Crystal	Space group	Case	Functional	Remark	Result	observed
Ga5As2Sb3	Cm	-	r²SCAN	-	theoretical widest band gap in the vicinity of the Fermi level 0.393 eV; theoretical gap between the highest occupied and lowest unoccupied levels 0.393 eV	-
NaAsS2	Cc	-	vdW-DF-cx	-	theoretical widest band gap in the vicinity of the Fermi level 1.527 eV; theoretical gap between the highest occupied and lowest unoccupied levels 1.527 eV	NaAsS2 (P21/c): band gap 2.23 eV
CaLa2RuO6	P21/c	-	r²SCAN+D3(BJ)-ATM	-	theoretical widest band gap in the vicinity of the Fermi level 1.385 eV; theoretical gap between the highest occupied and lowest unoccupied levels 0.503 eV	-
CaTl2HgF6	P1	neutral F vacancy defect (site 5 of 6), simulation box of 30 atoms	vdW-DF2	doubtful: the moment doesn't fit the electron count, so bands are partly filled on this k-mesh	theoretical widest band gap in the vicinity of the Fermi level 1.728 eV; theoretical gap between the highest occupied and lowest unoccupied levels 0.000 eV	-
Ga3N2P	R3	neutral O in an interstitial position, simulation box of 24 atoms	GW (G₀W₀@r²SCAN)	-	theoretical widest band gap in the vicinity of the Fermi level 1.531 eV; theoretical gap between the highest occupied and lowest unoccupied levels 1.531 eV	-
YScN2	Pmm2	-	N12-SX	-	theoretical widest band gap in the vicinity of the Fermi level 1.051 eV; theoretical gap between the highest occupied and lowest unoccupied levels 1.051 eV	-
Hf2SnGeO8	P2/m	-	GGA-PBEsol	-	theoretical widest band gap in the vicinity of the Fermi level 1.939 eV; theoretical gap between the highest occupied and lowest unoccupied levels 1.939 eV	-
HgZn3S3Se	P3m1	-	HSE06	-	theoretical widest band gap in the vicinity of the Fermi level 1.411 eV; theoretical gap between the highest occupied and lowest unoccupied levels 1.411 eV	-
Cd6SnO8	Fm-3m	-	DD-RSH-CAM	-	theoretical widest band gap in the vicinity of the Fermi level 2.445 eV; theoretical gap between the highest occupied and lowest unoccupied levels 2.445 eV	-
Ti4Pt3NiGe4	Amm2	-	EV93	-	theoretical widest band gap in the vicinity of the Fermi level 0.805 eV; theoretical gap between the highest occupied and lowest unoccupied levels 0.805 eV	-
KAgCl3	C2/c	Rb substituting for K, 1 out of 6	r²SCAN	-	theoretical widest band gap in the vicinity of the Fermi level 3.190 eV; theoretical gap between the highest occupied and lowest unoccupied levels 0.000 eV	-
CsScCdCl6	P312	-	HISS	-	theoretical widest band gap in the vicinity of the Fermi level 5.932 eV; theoretical gap between the highest occupied and lowest unoccupied levels 5.932 eV	-
Zn17BS18	R3m	-	r²SCAN-L	doubtful: the moment doesn't fit the electron count, so bands are partly filled on this k-mesh	theoretical widest band gap in the vicinity of the Fermi level 2.354 eV; theoretical gap between the highest occupied and lowest unoccupied levels 0.000 eV	-
calcium hexafluoroplatinate	R-3	Ga substituting for Pt, 1 out of 4	HSE06	-	theoretical widest band gap in the vicinity of the Fermi level 4.332 eV; theoretical gap between the highest occupied and lowest unoccupied levels 0.000 eV; total spin moment per cell 0.999 μB; maximum atom-resolved spin moment 0.182 μB	-
Ga3PAsSb	Pm	Cd substituting for Ga (site 6 of 6), 1 out of 12	HSE06	-	theoretical widest band gap in the vicinity of the Fermi level 0.470 eV; theoretical gap between the highest occupied and lowest unoccupied levels 0.000 eV	-
6H-perovskite NaBa3Ru2O9	-	Ir substituting for Ru, 1 out of 4	HSE06	not the ground state; doubtful	theoretical widest band gap in the vicinity of the Fermi level 0.829 eV; theoretical gap between the highest occupied and lowest unoccupied levels 0.627 eV; total spin moment per cell 5 μB; maximum atom-resolved spin moment 1.964 μB	-
B1 yttrium mononitride	-	-	PBE0	-	theoretical widest band gap in the vicinity of the Fermi level 1.764 eV; theoretical gap between the highest occupied and lowest unoccupied levels 1.764 eV	band gap 1.5 eV
Tl3SeI	P63/mmc	neutral Se vacancy defect, simulation box of 30 atoms	HSE06	-	theoretical widest band gap in the vicinity of the Fermi level 0.878 eV	-
InPb2I5	Fmmm	-	HSE06	-	theoretical widest band gap in the vicinity of the Fermi level 2.484 eV; theoretical gap between the highest occupied and lowest unoccupied levels 2.484 eV	-
Zn4SSe3	P-43m	neutral Zn vacancy defect, simulation box of 32 atoms	HSE06	-	theoretical widest band gap in the vicinity of the Fermi level 2.493 eV; theoretical gap between the highest occupied and lowest unoccupied levels 0.000 eV	-
calcium orthostannate	Pbam	-	BLYP	-	theoretical widest band gap in the vicinity of the Fermi level 3.003 eV; theoretical gap between the highest occupied and lowest unoccupied levels 3.003 eV	band gap 5.05 eV
YCu2BiO2Se2	P4mm	P substituting for Se (site 1 of 2), 1 out of 8	GGA-PBEsol	-	theoretical widest band gap in the vicinity of the Fermi level 0.489 eV; theoretical gap between the highest occupied and lowest unoccupied levels 0.000 eV	-
In4Al4P7As	Pm	neutral In vacancy defect (site 3 of 4), simulation box of 32 atoms	HSE06	-	theoretical widest band gap in the vicinity of the Fermi level 1.379 eV; theoretical gap between the highest occupied and lowest unoccupied levels 0.000 eV	-
LiLa2FeO6	R-3	-	DD-PBE0	not the ground state	theoretical widest band gap in the vicinity of the Fermi level 1.884 eV; theoretical gap between the highest occupied and lowest unoccupied levels 1.884 eV; maximum atom-resolved spin moment 2.478 μB	-
Cd5S3Se2	C2	neutral Cd vacancy (site 3 of 3), 30-atom cell	HSE06	doubtful: the moment doesn't fit the electron count, so bands are partly filled on this k-mesh	theoretical widest band gap in the vicinity of the Fermi level 1.509 eV; theoretical gap between the highest occupied and lowest unoccupied levels 0.000 eV; total spin moment per cell 1.751 μB; maximum atom-resolved spin moment 0.490 μB	-
K2H2MnOF5	P21/m	N substituting for O, 1 out of 4	HSEsol	not the ground state	theoretical widest band gap in the vicinity of the Fermi level 2.404 eV; theoretical gap between the highest occupied and lowest unoccupied levels 2.404 eV; total spin moment per cell 17 μB; maximum atom-resolved spin moment 3.440 μB	-
calcium magnesium nitride	P-3m1	-	LAK	-	theoretical widest band gap in the vicinity of the Fermi level 3.006 eV; theoretical gap between the highest occupied and lowest unoccupied levels 3.006 eV	band gap 3.2 eV (trigonal P-3m1, powder, 300 K, diffuse reflectance)
Na3MoCl6	P-31c	Cr substituting for Mo, 1 in 4	DD-RSH-CAM	-	theoretical widest band gap in the vicinity of the Fermi level 5.744 eV; theoretical gap between the highest occupied and lowest unoccupied levels 5.744 eV; total spin moment per cell 12 μB; maximum atom-resolved spin moment 2.943 μB	-
Cd5S4Se	R-3m	neutral Se-on-Cd antisite defect (site 3 of 3), simulation box of 30 atoms	HISS	-	theoretical widest band gap in the vicinity of the Fermi level 1.437 eV; theoretical gap between the highest occupied and lowest unoccupied levels 1.437 eV	-
Sc2In3Ga3N8	P3m1	neutral Sc-on-In antisite defect (site 3 of 3), simulation box of 48 atoms	WC	-	theoretical widest band gap in the vicinity of the Fermi level 0.824 eV; theoretical gap between the highest occupied and lowest unoccupied levels 0.824 eV	-
ilmenite-type ZnSiO3	R-3	-	BEEF-vdW	-	theoretical widest band gap in the vicinity of the Fermi level 4.141 eV; theoretical gap between the highest occupied and lowest unoccupied levels 4.141 eV	-
pyrite platinum pernitride	-	F substituting for N, 1 out of 16	HSE06	doubtful: the moment doesn't fit the electron count, so bands are partly filled on this k-mesh	theoretical widest band gap in the vicinity of the Fermi level 0.545 eV; theoretical gap between the highest occupied and lowest unoccupied levels 0.000 eV; total spin moment per cell 1.5 μB; maximum atom-resolved spin moment 0.635 μB	-